Calculated properties

Task: estimate the PBE+U result for Li3IrMn2O6 [C2/m, #12].
Answer: net magnetic moment μ 0.7 μB/atom

Task: estimate the r²SCAN result for MgFeCo4O8 [I-4m2, #119].
Answer: net magnetic moment μ 0.3 μB/atom

Q: What does PBE+U give for AgCrTaO5 [C2/c, #15]?
A: The net magnetic moment μ is 0.2 μB/atom.

Q: What does PBEsol give for FeNbO4 [Cmmm] (+1% biaxial strain in the (001) plane) (remark: not the ground state)?
A: The net magnetic moment μ is 0.8 μB/atom.

Task: estimate the PBE+D3(BJ) result for Fe2PBr [P4mm, #99] (AFM, alternating (001) planes).
Answer: net magnetic moment μ 0.0 μB/atom

Q: What does PBE give for WCoAs8 [P-31c, #163]?
A: The net magnetic moment μ is 0.0 μB/atom.

Q: What does PBE give for half-Heusler CoMnSb [F-43m]?
A: The net magnetic moment μ is 1.0 μB/atom.
Experimentally, CoMnSb (F-43m) has a saturation moment per atom of 1.33 μB (C1b).

Q: What does LDA give for fcc nickel?
A: The net magnetic moment μ is 0.6 μB/atom.
In experiments on Ni (Fm-3m), the saturation moment per atom is 0.606 μB (fcc, 0 K).

Q: What does AM05 give for Ni2Ge (dinickel germanide) [P6_3/mmc, #194] (constrained to the Pt2Ge lattice)?
A: The net magnetic moment μ is 0.0 μB/atom.

Q: What does WC give for rutile-type iron difluoride (uniaxially strained by +2% along [100])?
A: The net magnetic moment μ is 0.0 μB/atom.
When FeF2 (amorphous) is measured, the saturation moment per atom is 1.3 μB (film, approximate; saturated at high field, below 21 K, magnetization).

Q: What does PBEsol give for NbCo [Pm-3m, #221]?
A: The net magnetic moment μ is 0.8 μB/atom.

Q: What does r²SCAN+D3(BJ)-ATM give for LaVS4 [P2/m, #10]?
A: The net magnetic moment μ is 0.3 μB/atom.

Q: What does PBE+U give for BiMn2VO7 [Cm, #8] ((001)-plane biaxial strain: -1%)?
A: The net magnetic moment μ is 0.7 μB/atom.

Q: What does PBEsol give for Bi2RuFeO6 [R3, #146]?
A: The net magnetic moment μ is 0.4 μB/atom.

Q: What does r²SCAN give for Tl4CoO3 [C2/c, #15]?
A: The net magnetic moment μ is 0.0 μB/atom.

Task: estimate the PBE result for Ta2NbMoCo8 [P3m1, #156] (uniaxially strained by -1.6% along [0001]).
Answer: net magnetic moment μ 0.5 μB/atom

Task: estimate the HSE03 result for Ba2MnHgS4 [P4/mmm] (spins alternating (001) planes).
Answer: net magnetic moment μ 0.0 μB/atom

Q: What does WC give for MnP-type iron(III) phosphide ((010)-plane biaxial strain: +1%)?
A: The net magnetic moment μ is 0.0 μB/atom.

Task: estimate the PBE result for Fe2CoPt5 [P4/mmm, #123].
Answer: net magnetic moment μ 1.2 μB/atom

Q: What does PBE give for L10 NiFe [P4/mmm, #123] (uniaxially strained by +0.75% along [001])?
A: The net magnetic moment μ is 1.6 μB/atom.
Experiment gives unstrained Fe0.5Ni0.5 (alloy, Fm-3m) a saturation moment per atom of 1.69 μB (experimental value quoted from Swartzendruber et al.).

Q: What does r²SCAN give for BiCrO3 (bismuth chromite) [P4mm, #99] (P = 6 GPa)?
A: The net magnetic moment μ is 0.6 μB/atom.
As measured, BiCrO3 (C2/c) at ambient pressure has a saturation moment per atom of 0.01 μB (in a saturating field, approximate weak net moment of antiferromagnet, below 120 K).

Task: estimate the PBE+U result for Eu2Ge5N8 [Pmn2_1, #31].
Answer: net magnetic moment μ 0.9 μB/atom

Task: estimate the PBE result for IrCoAl2 [P4/mmm, #123] (uniaxially strained by -1% along [110]).
Answer: net magnetic moment μ 0.1 μB/atom

Task: estimate the PBEsol result for Ag2Co3 [R-3m, #166] (constrained to the Ag2Cu3 lattice).
Answer: net magnetic moment μ 1.0 μB/atom